Calculated properties

When the (010) SnSiO$_4$ surface [Cmmm, No. 65] (12.9 Å film) is calculated with HSE06@PBE, the calculated energy gap is 3.25 eV.

We ran rev-vdW-DF2 on an atomically thin sheet of γ-gallium monoselenide (2 layers) and found that its calculated direct band gap is 1.428 eV. When GaSe (R3m) is measured, the band gap is 3.0 eV (film, doped, 2 layers, 77 K, Scanning tunnelling spectroscopy).

When the (100) GaInPAs surface [Pmn2$_1$, No. 31] (8.3 Å film) is calculated with SevenNet-l3i5+D3(BJ) (machine-learned potential), the E$_{surf}$ is 0.81 J m-2.

We ran PBEsol on the (100) SrBaSi$_4$ surface [I$\bar{4}$m2, No. 119] (4.5 Å film) and found that its mean nearest-neighbor separation is 2.600 angstrom, its z$_{max}$ − z$_{min}$ of the slab's atomic positions is 3.494 angstrom and its shortest interatomic distance is 2.330 angstrom.

We ran PBE on the (100) surface of Mg3Zn2HgO6 [C2] (4.9 Å film) (remark: doubtful: it includes the strain energy of another functional's geometry) and found that its E$_{surf}$ is 1.13 J m-2.

We ran r2SCAN on BaCaZnN2 [Cmcm] (remark: doubtful) and found that its average high-frequency dielectric constant is 6.114 and its n$_{avg}$ (long-wavelength limit, mean over directions) is 2.473.

When a neutral F$_\text{i}$ center in α-caesium chloride (32-atom cell) is calculated with PBEsol, the max. displacement of host atoms is 0.413 angstrom.

When the (100) Al$_2$NiPt surface [Pmn2$_1$, No. 31] (8.3 Å film) is calculated with PBE, the E$_{vac}$ − E$_F$ is 4.75 eV.

When the (11$\bar{2}$0) WC-type molybdenum mononitride surface [P$\bar{6}$m2, No. 187] (7.1 Å film) is calculated with PBEsol, the E$_{surf}$ is 2.30 J m-2.

We ran rSCAN on Al$_8$Se$_7$S [Pm, No. 6] and found that its calculated widest gap in the density of states around E$_F$ is 1.494 eV and its calculated ε(lowest unoccupied) − ε(highest occupied) is 1.494 eV.

We ran HSE06@PBE on brucite-type H$_2$CdO$_2$ and found that its calculated energy gap is 3.31 eV. Experimentally, H2CdO2 (P-3m1) has a band gap of 4.45 eV (nanostructure, 40 nm, optical absorption).

We ran PBE on a neutral N$_\text{i}$ center in willemite-II trisilicon tetranitride (28-atom cell) and found that its total spin moment m$_s$ of the cell is 1 Bohr magnetons and its largest on-site spin moment is 0.182 Bohr magnetons.

When a Zn$_\text{Al}$ center in Cr3Si-type triniobium aluminide (1 in 8) is calculated with PET-OMat-S (machine-learned potential), the substitution energy is 0.85 eV.

We ran MACE-MPA-0 (machine-learned potential) on AlGa3N2P2 [Pm] and found that its modulus of rigidity (Hill average) is 44.37 GPa, its VRH-averaged elastic modulus E is 113.5 GPa, its ω$_{max}$(Γ) of the simulation cell is 462.6 cm⁻¹, its E$_{mix}$ (ref. Ga$_2$NP and Al$_2$NP, both Pmn21) is -32.41 meV/atom, its Poisson's ratio (Voigt–Reuss–Hill average) is 0.279 and its empirically predicted hardness H$_V$ is 6.699 GPa.

We ran PBE on the (11$\bar{2}$0) SnPbSe$_2$ surface [R$\bar{3}$m, No. 166] (8.5 Å film) and found that its VBM depth below vacuum is 4.50 eV.

When the (11-20) surface of AlInO3 [R3c] (5.2 Å film) is calculated with LDA, the VBM depth below vacuum is 6.75 eV.

We ran PBEsol on FeMnS$_2$O$_8$ [C2/m, No. 12] and found that its largest on-site spin moment is 4.411 Bohr magnetons.

When HgZnS2 [P3m1] is calculated with HSE06@PBE, the calculated widest gap in the density of states around E$_F$ is 1.118 eV and the calculated ε(lowest unoccupied) − ε(highest occupied) is 1.118 eV.

We ran PBEsol on the (010) surface of AlGa3N4 [Cm] (6.3 Å film) and found that its mean nearest-neighbor separation is 1.857 angstrom, its z$_{max}$ − z$_{min}$ of the slab's atomic positions is 4.855 angstrom and its shortest interatomic distance is 1.793 angstrom.

When an atomically thin sheet of NbSSe [P$\bar{3}$m1, No. 164] (2 layers) is calculated with PBE+D3(BJ), the mean nearest-neighbor separation is 2.505 angstrom, the vertical height h between the lowest and highest atoms is 9.251 angstrom and the mean layer spacing is 5.935 angstrom.

When In$_3$AlP$_4$ [P$\bar{4}$3m, No. 215] is calculated with PBE, the density is 4.148 g/cm³, the mean nearest-neighbor separation is 2.468 angstrom, the a-axis length is 5.831 angstrom, the average distance between In and its 4 nearest neighbours is 2.566 angstrom and the average distance between Al and its 4 nearest neighbours is 2.410 angstrom.

We ran PET-OMat-S+D3(BJ) (machine-learned potential) on InAlScYN$_4$ [Pmm2, No. 25] and found that its V/N is 11.8 Å³ per atom.

We ran PBE on a neutral Ge vacancy in α-quartz GeO2 [P3121] (27-atom cell) and found that its total spin moment m$_s$ of the cell is 4 Bohr magnetons.

We ran LDA on Hf3Ti5N4 [Amm2] (remark: doubtful: it includes the strain energy of another functional's geometry) and found that its formation enthalpy is -1.55 eV/atom.

We ran PBEsol on Ni$_2$PtCo$_3$Fe$_2$ [Fmm2, No. 42] and found that its formation enthalpy is -0.03 eV/atom.

We ran PBE on the (100) Al$_3$B$_2$P$_5$ surface [Imm2, No. 44] (5.4 Å film) and found that its EA is 5.20 eV.

When the (001) NaCl-type scandium monocarbide surface (4.6 Å film) is calculated with r2SCAN, the E$_{vac}$ − E$_F$ is 4.64 eV.

We ran r2SCAN on a neutral Al vacancy (next to 6 Al, 1 Cu and 4 Ni) in PtNi2Cu2Al5 [P3m1] (30-atom cell) and found that its DOS within ~0.4 eV of E$_F$ is 0.373 states/eV per atom.

We ran PBEsol on the (110) surface of YInN2 [P4/mmm] (11.9 Å film) and found that its DOS within ~0.2 eV of E$_F$ is 0.044 states/eV per atom.

When Ta3Fe [Fm-3m] is calculated with r2SCAN, the K$_0$ is 216 GPa.

When a neutral Va$_\text{W}$ center in wolfram [Im$\bar{3}$m, No. 229] (32-atom cell, from the pure elements) is calculated with PBE (remark: doubtful), the formation energy E$_f$ is 3.15 eV. Experimentally, W (bcc, Im-3m) has a vacancy formation energy of 3.6 eV (quenching).

We ran PET-OMat-S (machine-learned potential) on a Ge$_\text{Sb}$ center in Mg$_2$Na$_2$SbAs [Pmma, No. 51] (1 in 4) and found that its substitution energy is 1.27 eV.